First-principles data

Q: What does r²SCAN give for half-Heusler SnPtTi?
A: The V/N is 19.8 Å3/atom.
In experiments on SnPtTi (F-43m), the volume is 19.48 Å³/atom (diffraction).

Q: What does PBE+D3(BJ) give for MoWS2Se2 (space group Pm, #6)?
A: The hole conductivity effective mass (directional harmonic mean) is 0.792 m_0.

Task: estimate the r²SCAN result for GaInSe3 (space group C2/m, #12).
Answer: mass per unit volume 5.596 g/cc, ⟨d_NN⟩ 2.562 Å, a-axis length 16.55 Å, cell length b 4.000 Å, unit-cell parameter c 7.756 Å and ∠(a, c) of the conventional cell 103.1 degrees

Q: What does r²SCAN give for Zr2SnPbO6 (space group P4/mmm, #123) (remark: doubtful: it includes the strain energy of another functional's geometry)?
A: The formation energy is -2.61 eV/atom.

Q: What does GW (G0W0 from PBE) give for InBP2 (space group P-4m2)?
A: The calculated smallest valence-to-conduction band gap at the same k-point is 1.033 eV.

Task: estimate the PET-MAD-S 1.6 (machine-learned potential) result for In3ScAl2N6 (space group P31m).
Answer: elastic stiffness constant C44 65.38 GPa, Poisson's ratio (Voigt–Reuss–Hill average) 0.308, longitudinal wave speed c_L in a polycrystal 6.912 km/s, speed of sound (shear waves, polycrystal) 3.641 km/s and elastic-constant Debye temperature T_D 508.8 K

Task: estimate the GGA-PBEsol result for Ba2Sb (space group I4/mmm).
Answer: formation energy -0.87 eV/atom

Q: What does GGA-PBEsol give for defect chalcopyrite mercury gallium selenide (under uniaxial strain of +0.75% in the [001] direction)?
A: The electron effective mass m* is 0.10 m_0.

Task: estimate the PBE+D3(BJ) result for TiCl4 (titanium tetrachloride) (space group P2/c, #13) ((001) biaxial strain, ε = -1.6%).
Answer: V/N 24.3 Å3/atom
Measurements on unstrained TiCl4 (P21/c) find a volume of 29.62 Å³/atom (150 K, diffraction).

Task: estimate the GGA-PBE result for InSc2N3 (space group C2/m, #12) (ordered, space group C2/m, 50% unlike pairs).
Answer: mass per unit volume 5.666 g/cc, ⟨d_NN⟩ 2.257 Å, a-axis length 16.79 Å, cell length b 3.245 Å, unit-cell parameter c 5.621 Å and ∠(a, c) of the conventional cell 109.1 degrees

Q: What does GGA-PBEsol give for SnGe3Si8 (space group P3m1, #156) ((0001) biaxial strain, ε = +2.4%)?
A: The ε_⊥ (normal to the (0001) plane) is -0.843 %.

Q: What does GGA-PBE give for SnInAu2Co (space group P3m1, #156)?
A: The total magnetic moment per atom is 0.31 μB/atom.